Sc$_{3}$GaN$_{4}$ (scandium gallium nitride) (Pmmm, #47), +1.6% equibiaxial strain in (010) by PBEsol => theoretical min. direct gap 0.420 eV
Cs$_{3}$TaS$_{2}$Po$_{2}$ (Fmm2, #42) by PBEsol => atomic volume 43 A^3/atom
MgCdZnSe2S (P1) by PBEsol => electron effective mass m* 0.14 m₀
Ca$_{4}$H$_{5}$F$_{3}$ (P$\bar{4}$3m, #215) by mBEEF => electron effective mass m* 1.38 m₀
Sc-Ti-Ga compound ScTi$_{2}$Ga$_{4}$ (I4/mmm, #139) by r²SCAN => crystal density 5.950 g/cm3, average nearest-neighbor distance 2.671 angstrom, unit cell dimension a 6.572 angstrom, lattice constant c 5.422 angstrom, average nearest-neighbor distance at the 4-coordinate Sc site 2.795 angstrom
Li$_{2}$ReBr$_{2}$Cl$_{4}$ (P$\bar{1}$, #2) by r2SCAN+rVV10 (remark: not the ground state; doubtful) => electron effective mass m* 2.06 m₀
GaAlN$_{2}$ (gallium aluminum nitride) (P3m1, #156) by PBEsol => atomic volume 11 A^3/atom
AlN (aluminum nitride) (R3m, #160) by PBEsol (remark: without LO-TO splitting) => maximum zone-center phonon frequency (no LO-TO splitting) 845 cm^-1; vs experimental value: AlN (F-43m): highest zone-centre phonon 646 cm⁻¹ (film, infrared spectroscopic ellipsometry)
Mg$_{4}$GeSe$_{3}$S$_{2}$ (Cm, #8) by LDA => mixing energy relative to Mg$_{4}$GeS$_{5}$ and Mg$_{4}$GeSe$_{5}$ in the I4 structure 9.741 meV atom⁻¹
K$_{2}$MoF$_{5}$ (potassium molybdenum fluoride) (P4/mmm, #123) by PET-OMat-S (machine-learned potential) (remark: not the ground state) => atomic volume 20 A^3/atom
InGa2AlSb4 (C2/m) by MACE-MPA-0 (machine-learned potential) (remark: without LO-TO splitting) => maximum zone-center phonon frequency (no LO-TO splitting) 207 cm^-1
Nb2Mo3 (R-3m) by HSE06 => atomic volume 16 A^3/atom
CdIn$_{4}$P$_{4}$Se (R3m, #160) by optB86b-vdW => atomic volume 27 A^3/atom
Y$_{6}$Pb$_{3}$O$_{2}$ (yttrium lead oxide) (I4/mmm, #139) by HSE06 => theoretical E$_{gap}$ 0.0 eV
Cu-In-Sn compound Cu$_{4}$InSn (F$\bar{4}$3m, #216) by PBEsol => density of electronic states g(E) within roughly 0.2 eV on either side of the Fermi level 0.234 states/eV per atom, orientationally averaged unscreened plasma frequency 6.232 eV, direction-averaged ρλ 13.11 10⁻¹⁶ Ω m²
Ti-W-Ir compound Ti$_{4}$WIr$_{3}$ (I4/mmm, #139) by LDA (remark: doubtful: it includes the strain energy of another functional's geometry) => formation enthalpy -0.8 eV atom⁻¹